With PBE, we obtain for a neutral Sc vacancy in YScCo4B4 (P4/mmm) (40-atom cell, from the pure elements) a ΔEf of 4.52 eV.
With PBE, we obtain for a substitutional Au impurity at the Zn site (Au_Zn) in SrZn2Sb2 (#164) (1 out of 12) (remark: doubtful) a density of states within about 0.4 eV of the Fermi energy of 0.137 states/eV per atom.
With PBE, we obtain for the (0 1 0) HfZr2N3 surface (#59) (t_film = 4.6 Å) a work function Φ of 2.68 eV.
With PBEsol, we obtain for the (10-10) hexagonal close-packed aluminum surface (t_film = 7.4 Å) a density of states within about 0.4 eV of the Fermi energy of 0.466 states/eV per atom.
Calculations on W3GeSi5 (Cm) with PET-MAD-S 1.6 (machine-learned potential) yield a GH of 167.2 GPa and an E_VRH of 391.0 GPa.
Calculations on a substitutional Cd impurity at the Al site (Cd_Al) (site 1 of 4) in ordered AlSe0.25S0.75 (#156) (1 out of 16) with PBE+D3(BJ) (remark: doubtful: the moment doesn't fit the electron count, so bands are partly filled on this k-mesh) yield a calculated largest Eg near the Fermi energy of 0.975 eV and a calculated HOMO-LUMO gap of 0.000 eV.
With LDA, we obtain for ordered Sc0.25Al0.75N (#8) (remark: doubtful: it includes the strain energy of another functional's geometry) a ΔEf of -1.76 eV atom⁻¹.
With PBE+D3(BJ), we obtain for a substitutional Zn impurity at the In site (Zn_In) (site 2 of 4) in ordered InSe0.75S0.25 (#156) (1 out of 16) a ΔE_sub of 0.62 eV.
With PBEsol, we obtain for a neutral Ta vacancy defect (Vac_Ta) in ordered Ta0.5Nb0.5C (#187) (32 atoms/cell) an average displacement of first-nearest-neighbor atoms away from the defect site of 0.059 Å and a greatest distance moved by any host atom of 0.114 Å.
Calculations on NaLaZn2Cd2P4 (#6) with PET-MAD-S 1.6 (machine-learned potential) yield a volume of 21.5 A^3/atom.
Calculations on a neutral Se vacancy defect (Vac_Se) (next to 3 Mo) in ordered W0.5Mo0.5Se2 (#187) (24-atom host supercell, chemical potentials taken from the elemental phases) with MACE-MPA-0 (machine-learned potential) (remark: doubtful: it includes the strain energy of another functional's geometry) yield a ΔEf of 2.39 eV.
With r²SCAN+rVV10, we obtain for a neutral Ta-on-Ti antisite (Ta_Ti) in Ta2WTiSi4 (#25) (32-atom host supercell, chemical potentials taken from the elemental phases) (remark: doubtful: it includes the strain energy of another functional's geometry) a ΔEf of 0.49 eV.
With HSE06@PBE, we obtain for Sb2Te3 (Pnma) a calculated energy gap of 0.65 eV. Measurements on Sb2Te3 (R-3m) find a band gap of 0.3 eV (300 K).
Calculations on a substitutional Ge impurity at the As site (Ge_As) (site 2 of 5) in In5GaPAs5 (#156) (1 out of 15) with PBEsol yield a ΔE_sub of 1.14 eV.
With PBE, we obtain for BiSb3SeTe5 (#8) a minimum distance between any two atoms of 2.826 Å.
With r2SCAN, we obtain for the (0 1 0) CoNiGeSi surface (#26) (t_film = 5.9 Å) a density of states within about 0.2 eV of the Fermi energy of 0.479 states/eV per atom.
With HSE06@PBE, we obtain for the (1 1 0) zinc selenide surface (t_film = 6.0 Å) an E_vac − E_CBM of 3.44 eV. Experiment gives it an electron affinity of 4.12 eV ((110) face, photoemission ionisation energy minus band gap).
Calculations on a neutral interstitial O atom (O_i) in HfMoN2 (#187) (36-atom host supercell, chemical potentials taken from the elemental phases) with rVV10 (remark: doubtful: it includes the strain energy of another functional's geometry) yield a ΔEf of 0.10 eV.
Calculations on the (1 0 0) NiPtGeSi surface (#31) (t_film = 5.3 Å) with PBEsol yield a specific surface energy of 1.70 J/m².
With PBE, we obtain for Hf2TaS5Se (Cm) a density of states within about 0.2 eV of the Fermi energy of 0.293 states/eV per atom.
Calculations on ordered NiGe0.5Si0.5 (#25) with MACE-MPA-0 (machine-learned potential) yield a lowest zone-center optical phonon frequency (negative if imaginary) of 117.2 1/cm.
With PBEsol+D3(BJ), we obtain for a substitutional Au atom (Au_Mg) in fcc magnesium (1 out of 27) (remark: doubtful: it includes the strain energy of another functional's geometry) a ΔE_sub of -1.07 eV.
Calculations on NaInSe2 (#166) with HSE06@PBE yield a calculated largest Eg near the Fermi energy of 1.845 eV and a calculated HOMO-LUMO gap of 1.845 eV.
With PBE, we obtain for the (0 0 1) RhCu2 surface (#139) (t_film = 5.5 Å) a calculated energy gap of 0.00 eV.
Calculations on the (1 0 0) D022 niobium trialuminide surface (t_film = 5.8 Å) with PBEsol yield a work function Φ of 4.46 eV.
With MACE-MPA-0 (machine-learned potential), we obtain for In3P2As (P-3m1) a ΔEf of -0.01 eV atom⁻¹.
With PBE, we obtain for a neutral interstitial N atom (N_i) in pyrite-type platinum diantimonide (24-atom supercell, Sb-rich conditions) a ΔEf of 3.46 eV.
With SevenNet-l3i5 (machine-learned potential), we obtain for BaSrCuO3 (#59) (remark: without LO-TO splitting) a highest-frequency Γ mode without LO–TO splitting of 535 1/cm.
With PBE, we obtain for the (11-20) SnSi2Ge3 surface (#156) (8.2 Å layer with hydrogen surface passivation) an E_surf with the bulk solid and H2 molecules as reference states of 0.196 J/m².
Calculations on Ge2SnSiO8 (#1) with PBEsol yield a lattice parameter a of 5.005 Å, a b lattice parameter of 7.345 Å, a lattice constant c of 10.22 Å, a crystal density of 3.712 g cm⁻³, a ⟨dNN⟩ of 1.730 Å and an avg. distance from Si to its 4 NNs of 1.631 Å.
Calculations on the (111) surface of bcc Fe (Im-3m) (5.6 Å film) with PBEsol (remark: doubtful) yield a minimum distance between any two atoms of 2.314 Å.
Calculations on the (010) surface of Hf2ZrTiO8 (Cmm2) (10.2 Å film) with LDA+U (remark: doubtful: it includes the strain energy of another functional's geometry) yield a specific surface energy of 1.35 J/m².